Computed values

With PBE+D3, we obtain for the (110) surface of GeSiO4 (C2221) (14.9 Å film) an electron affinity χ of 3.87 eV.
With DFT-PBE, we obtain for tetragonal SiTe₂ (1 1 0) (I4̄2d) (6.7-Å-thick slab) a computed E_g of 1.02 eV.
In experiments on bulk TaN (ε, hexagonal B35), the band gap is 0 eV (a metal, no gap). Calculations on WC-type TaN (112̄0) (13.2-Å-thick slab) with WC yield a computed E_g of 0.00 eV.
With optB88-vdW, we obtain for a thin film exposing the (110) face of ScS (thickness ≈ 11 Å, Lu substituted for the outermost Sc) a work function of 3.27 eV.
With DFT-PBEsol, we obtain for rhombohedral Ni₂TiSnO₆ (R3) a V/N of 10.4 Å^3/atom.
As measured, C (P63/mmc) has a band gap of 0.0 eV (film, 1 layer, electrical transport in field-effect transistors). With DFT-HSE06, we obtain for a two-dimensional structure of graphite (C) (P6₃/mmc) (4-layer slab) (remark: doubtful: the step to a band edge, which was taken from another method's bands, may not hold here) a computed E_g of 0.00 eV.
With DFT-PBEsol, we obtain for a neutral vacancy on the indium sublattice (11-fold site) in trigonal Ni₂In₃ (P3̄m1) (30-site supercell, μ_Ni at the Ni-rich limit) (remark: doubtful) an E_f of 1.33 eV.
Calculations on trigonal Co₃Al₂Fe (P3̄m1) with WC yield a density of states within about 0.4 eV of the Fermi energy of 0.430 states/eV per atom, a DOS spin polarization near E_F of 17.84 %, a largest single-site spin moment (m_max) of 2.662 Bohr magnetons and an enthalpy of mixing ΔH_mix from the Pm3̄m end members CoFe and CoAl of -12.98 meV atom⁻¹.
Calculations on orthorhombic ordered Zr₀.₅Ti₀.₅Si₂ (1 1 0) (F222) (8.6-Å-thick slab) with MACE-MPA-0 (machine-learned potential) yield a surface formation energy of 1.98 J m-2.
Calculations on a two-dimensional structure of 3R-MoSSe (4-layer slab) with PBE+D3(BJ) yield a cleavage energy of 0.65 J m-2.
Calculations on antimony substituting for molybdenum in trigonal WMoSe₃Te (P3m1) (1/4 substitution) with rev-vdW-DF2 yield a computed widest DOS gap near the Fermi level E_F of 0.245 eV and a computed ε(lowest unoccupied) − ε(highest occupied) of 0.000 eV.
With DFT-r2SCAN, we obtain for tetragonal Sr₂HfRuO₆ (I4/m) a density of states within about 0.2 eV of the Fermi energy of 0.268 states/eV per atom, a DOS spin polarization near E_F of -100 % and a largest single-site spin moment (m_max) of 1.122 Bohr magnetons.
With PW91, we obtain for orthorhombic GaAl₂P₃ (0 1 0) (Imm2) (5.8-Å-thick slab) an ionization potential (IP) of 5.62 eV.
With DFT (LDA), we obtain for a neutral vacancy on the carbon sublattice (site 3 of 3) in moissanite-6H (SiC) (48-site supercell, μ_C at the C-rich limit) (remark: doubtful: it includes the strain energy of another functional's geometry) an E_f of 3.90 eV.
Calculations on Cd2Al4S7O (R3m) with DFT-r2SCAN yield a calculated density of 3.755 g cm⁻³, an average distance from each atom to its closest neighbor of 2.295 Å, an a of 7.051 Å, a cell parameter along the c axis of 17.66 Å, an average nearest-neighbor distance around O (CN = 4) of 2.126 Å and an average nearest-neighbor distance around S (CN = 4) of 2.435 Å.
Experiment gives bulk InSbSe3 (Pnma) a band gap of 0.92 eV (optical measurement). With DFT (LDA), we obtain for a two-dimensional structure of rhombohedral InSbSe₃ (R3m) (2-layer slab) a computed smallest valence-to-conduction band gap at the same k-point of 0.813 eV.
Calculations on tantalum substituting for titanium (next to 4 Mo and 4 Ru) in tetragonal Ti₃MoRuCo (P4mm) (+0.5% equibiaxial strain parallel to (001), Ta doping level 8.33%) with DFT-PBE yield an a of 3.093 Å, a cell parameter along the c axis of 9.226 Å, an average of the 8 shortest interatomic distances from the doping site of 2.724 Å and a lattice volume change on a per-atom basis of 0.334 %.
Measurements on Cs2TeCl6 (Fm-3m) find a volume of 31.69 Å³/atom (diffraction). Calculations on cubic Cs₂TeCl₆ (Fm3̄m) with DFT (LDA) yield a V/N of 28.5 Å^3/atom.
Calculations on WMo2 (Fmmm) with DFT-PBE yield a density of states within about 0.2 eV of the Fermi energy of 0.549 states/eV per atom and an average Fermi velocity of 7.535 10⁵ m/s.
Calculations on the (010) surface of Na3PN2O6 (Imm2) (5.2 Å film) with HSE06@PBE yield a computed smallest valence-to-conduction band gap at the same k-point of 4.374 eV.
Calculations on monoclinic Ge₂BiSb₃Te₈ (Pm) with r2SCAN+rVV10 (remark: doubtful: it includes the strain energy of another functional's geometry) yield a formation enthalpy of -0.12 eV per atom.
Calculations on beta-Ge₃N₄ (0001) (P6₃/m) (7.7-Å-thick slab) with PBE+D3(BJ) yield an electron affinity χ of 4.94 eV.
Calculations on orthorhombic Hf₂W₃Ti₃Si₈ (Pmm2) with WC (remark: doubtful: it includes the strain energy of another functional's geometry) yield a formation enthalpy of -0.36 eV per atom.
Calculations on monoclinic GeCO₄ (Cc) with MACE-MPA-0 (machine-learned potential) yield a formation enthalpy of -1.34 eV per atom.
Calculations on a two-dimensional structure of SnPbSe₂ with PBEsol+SOC (remark: doubtful: it includes the strain energy of another functional's geometry) yield a ΔE_mix vs. isostructural 2D SnSe and 2D PbSe of 1.916 meV atom⁻¹.
With PW91, we obtain for Ti6BSi2 (P-62m) a density of states within about 0.4 eV of the Fermi energy of 0.730 states/eV per atom.
With MACE-MPA-0 (machine-learned potential), we obtain for monoclinic NiPdSi₂ (P2₁) a V/N of 12.7 Å^3/atom.
Calculations on rhombohedral ordered Sn₀.₅Ge₀.₂₅Si₀.₂₅ (112̄0) (R3m) (4.2 Å film with H-terminated surfaces) with DFT (LDA) yield a nucleus-to-nucleus film thickness excluding hydrogen atoms of 2.279 Å and a d_min (non-H atoms only) of 2.377 Å.
Calculations on a neutral vacancy on the scandium sublattice in tetragonal Sc₂O₂Se (I4/mmm) (periodic cell with 45 atoms) with DFT-PBEsol (remark: doubtful) yield a total spin magnetic moment of the cell of 0.062 Bohr magnetons and a largest single-site spin moment (m_max) of 0.012 Bohr magnetons.
Calculations on W substituting for Nb in Li2TaNbO6 (R3) (1 in 4) with DFT (LDA) yield a computed widest DOS gap near the Fermi level E_F of 2.761 eV and a computed ε(lowest unoccupied) − ε(highest occupied) of 0.000 eV.
With DFT-PBE, we obtain for monoclinic LaScSi₂O₇ (C2) a bulk modulus B_0 of 132 GPa.
Calculations on orthorhombic ordered Ga₀.₅Al₀.₅N (1 0 0) (Pmn2₁) (6.3-Å-thick slab) with HSE06@PBE yield a computed smallest valence-to-conduction band gap at the same k-point of 3.602 eV.